| formula | space group | case | functional | result | experiment |
|---|---|---|---|---|---|
| La2MnO4 | P42/ncm, No. 138 | - | r2SCAN+U | volume 14.7 Å³ per atom | - |
| Pt2Au4Ge | I4/mmm, No. 139 | - | DFT (r2SCAN) | density 17.89 g/cm³; energy above competing phases 129 meV/atom; cohesive energy 4.16 eV/atom; states at Fermi level 0.39 per eV per atom | - |
| CaSnTe2 | P4/nmm | carriers: holes | PBEsol, with HSE06's band energies | acoustic phonons' share of the holes' resistance, to the nearest 5% 0.00 %; holes' density-of-states mass on HSE06's bands 0.73 mₑ | - |
| BaInO | Pmma, No. 51 | - | DFT (PBEsol) | bulk modulus 56 GPa | - |
| Zn2AuInSn2Te8 | P-4, No. 81 | temperature: 300 | Boltzmann equation in PET-MAD, on a structure that the potential relaxed and DFT didn't | mean lattice thermal conductivity at 300 K by the Boltzmann equation in a learned potential 0.38 W/(m K); lattice thermal conductivity in its best direction at 300 K by the Boltzmann equation in a learned potential 0.42 W/(m K); lattice thermal conductivity in its worst direction at 300 K by the Boltzmann equation in a learned potential 0.37 W/(m K); ratio of the best direction's lattice thermal conductivity to the worst's at 300 K by the Boltzmann equation in a learned potential 1.14; mean lattice thermal conductivity with one isotope of each element at 300 K by the Boltzmann equation in a learned potential 0.39 W/(m K); mean width of the phonons, as a share of their frequency, at 300 K by the Boltzmann equation in a learned potential 6.29 % | - |
| LaRuRh2Si2 | Imma, No. 74 | - | DFT (LDA) | volume 15.8 Å³ per atom | - |
| Cs4MgBi2(010) | P21/c, No. 14 | - | DFT (r2SCAN) | surface energy 0.18 J/m² | - |
| NaO2 | C2/c | - | HSE06+D3 | volume 12.9 Å³ per atom | NaO2 (Pnnm): volume 13.53 Å³/atom (diffraction) |
| Hf2Zr6Ta2O21 | Ima2, No. 46 | - | DFT (r2SCAN) | volume 10.9 Å³ per atom | - |
| AlVO4 | Cmcm, No. 63 | temperature: 300 | DFT (r2SCAN) | lattice thermal conductivity in its best direction at 300 K by the Boltzmann equation in r2SCAN 25.51 W/(m K); mean lattice thermal conductivity with one isotope of each element at 300 K by the Boltzmann equation in r2SCAN 22.38 W/(m K); share of the heat-carrying phonons' scattering that is by four-phonon collisions at 300 K by the Boltzmann equation in r2SCAN 3.2 %; free path beyond which half of the heat is carried at 300 K by the Boltzmann equation in r2SCAN 46.1 nm; lattice thermal conductivity along a at 300 K by the Boltzmann equation in r2SCAN 25.51 W/(m K); lattice thermal conductivity along b at 300 K by the Boltzmann equation in r2SCAN 21.70 W/(m K) | - |
| NaCuO2 | Amm2 | - | r2SCAN+U | density 4.25 g/cm³; energy above competing phases 23 meV/atom | - |
| LuTiTaO6 | Pna21, No. 33 | - | r2SCAN with the gap of HSE06, with independent particles | film's extinction coefficient k at 193 nm 0.93; film's refractive index n at 193 nm 2.45 | - |
| Cu2HgSiSe4 | I-42m | - | DFT (r2SCAN) | density 6.19 g/cm³; energy above competing phases -4 meV/atom; cohesive energy 3.23 eV/atom | Cu2HgSiSe4 (wurtz-stannite, Pmn21): density 6.248 g/cm³ (300 K, X-ray) |
| Y4As3Se | Pm-3m, No. 221 | spin-orbit: if heavy | phonons alone in r2SCAN, at 300 K | phonon-limited resistivity at 300 K in r2SCAN, with any correction for spin-orbit coupling 19.10 μΩ cm; mean free path of electrons at 300 K in r2SCAN, with any correction for spin-orbit coupling 14.9 nm | - |
| Ta5Sn2Ge | I4/mcm, No. 140 | gap: HSE06 | Meep, on r2SCAN | mask's difference in best focus between two pitches 5.4 nm; contrast of the mask's dense lines 96.7 % | - |
| Cu3Ga2VO6 | P63/mcm | - | r2SCAN+U | largest atomic moment 1.56 μB; magnetisation 0.00 T; lead of parallel spins over the best other order -4 meV per magnetic atom | - |